With PBEsol, we obtain for Ni2CuSe6 [C2/m] (+2% strain applied along the [010] axis) a cell length b of 3.638 Å. Calculations on CuInSn [F-43m] with LAK yield an enthalpy of formation of 0.04 eV atom⁻¹. With HSE06, we obtain for CuInSnTe4 [I-4] a theoretical band gap of 1.16 eV. With BEEF-vdW, we obtain for Ag13In3 [Amm2] (+1% strain applied along the [100] axis) an electronic DOS in a window of about ±0.4 eV centered on the Fermi energy of 0.311 states/eV per atom, a strain energy per atom of 0.219 meV/atom and a longitudinal stress in uniaxial tension (+) or compression (−) of 0.242 GPa. With r2SCAN+D4, we obtain for In4GaN5 [I-4] (-1.2% (001) biaxial strain) an average volume per atom of 14.4 Å3/atom. Calculations on C6H7N3O3 [P2_1/c] (+0.8% (001) biaxial strain) with r2SCAN+D3(BJ) yield an average volume per atom of 8.9 Å3/atom. Measurements on unstrained C6H7N3O3 (P21/c) find a volume of 8.66 Å³/atom (120 K, diffraction). With LDA, we obtain for ZnSbP [P3m1] an electronic DOS in a window of about ±0.2 eV centered on the Fermi energy of 0.360 states/eV per atom and an average electron speed at the Fermi level of 9.066 10⁵ m/s. With rev-vdW-DF2, we obtain for MnBi2AlO6 [R3] a magnetic moment of 0.40 μB per atom.